Calculated properties

Experimentally, SnO2 (P42/mnm) at ambient pressure has a volume of 11.97 Å³/atom (diffraction). At the DFT (PBE) level, tetragonal rutile tin dioxide (P = 5 GPa) shows an average volume per atom of 12 A^3/atom.

According to DFT (PBE), VMnP (space group P4/nmm) has a net spin moment of 0.4 μ_B/atom.